Simulation summary

According to DFT-r2SCAN, monoclinic GeSn₂N₄ [P2₁/m, no. 11] (remark: doubtful: two programs disagree under PBEsol) has a harmonic average of the effective mass of holes over crystal directions of 4.771 m_e. At the vdW-DF-cx level, tetragonal ordered AlAs₀.₅P₀.₅ [P-4m2, no. 115] shows a calculated electronic band gap of 1.24 eV. According to DFT-PBE, monoclinic AlInO₃ [C2/m, no. 12] has a m_e* of 0.29 m_e. According to DFT-r2SCAN, a neutral vacancy on the oxygen sublattice (site 2 of 6) in monoclinic ordered Al₁.₅Ga₀.₅O₃ [Cm, no. 8] (40-atom host supercell) has an average nearest-neighbor outward relaxation at the defect site of -0.058 Å and a largest displacement of a host atom of 0.145 Å. At the DFT-PBEsol level, orthorhombic PtCoW₂P₂ [Pmn2₁, no. 31] (remark: doubtful: it includes the strain energy of another functional's geometry) shows a ΔH_f of -0.29 eV per atom. According to revPBE+D3(BJ), a two-dimensional (2D) nanosheet of monoclinic Ga₃In₃Se₄Te₂ [Cm, no. 8] (1 layer thick) (remark: doubtful) has a conduction band minimum below the vacuum level of 3.95 eV. According to DFT-PBEsol, the (100) monoclinic CdPtHf₄ surface [C2/m, no. 12] (11.3 Å thick layer) has a near-Fermi-level density of states (DOS, window half-width ≈ 0.2 eV) of 1.261 states/eV per atom. At the DFT-r2SCAN level, Li3TlSe3 [Pm-3m] shows a volume of 24.5 Å3/atom. At the PW91 level, monoclinic Sn₂Ni₃Sb₂ [C2/m, no. 12] shows a calculated electronic band gap of 0.00 eV. At the HSE06@PBE level, hexagonal ordered W₀.₇₅Mo₀.₂₅S₂ [P-6m2, no. 187] shows a calculated largest energy gap near the Fermi level of 1.389 eV and a calculated occupied-unoccupied gap of 1.389 eV. Measurements on W0.75Mo0.25S2 (alloy, P63/mmc) find an optical gap of 1.9 eV (1 layer, reflectance contrast at room temperature). At the LAK level, the (100) rutile germanium(IV) oxide surface (11.2 Å thick layer) shows a conduction band minimum below the vacuum level of 6.29 eV. At the r²SCAN+rVV10 level, a two-dimensional (2D) nanosheet of rhombohedral AgP₂BiSe₆ [R-3, no. 148] (1 layer thick) (remark: doubtful) shows a conduction band minimum below the vacuum level of 4.01 eV. At the PET-MAD-S 1.6 (machine-learned potential) level, tetragonal GaInTe₅ [I-4, no. 82] shows a compression modulus of 17 GPa. At the DFT-PBEsol level, a neutral arsenic-on-indium antisite defect in trigonal Ga₂InAsSb₂ [P3m1, no. 156] (24-atom host supercell) shows a near-Fermi-level density of states (DOS, window half-width ≈ 0.4 eV) of 0.166 states/eV per atom. According to DFT-r2SCAN, arsenic replacing sulfur in rhombohedral YKS₂ [R-3m, no. 166] (12.5% As doping) has a lattice constant a of 4.049 Å, a cell parameter along the c axis of 22.33 Å, a mean dopant–neighbour distance over the 3 closest atoms of 2.900 Å and a ΔV_atom/V_atom of 2.078 %. At the PBEsol0 level, antimony replacing tellurium (site 4 of 5) in monoclinic ordered W₀.₅Mo₀.₅Te₁.₂₅S₀.₂₅Se₀.₅ [Cm, no. 8] (1 out of 10) (remark: doubtful) shows a net spin magnetisation per cell of 0.500 μB and a largest on-site spin moment of 0.117 μB.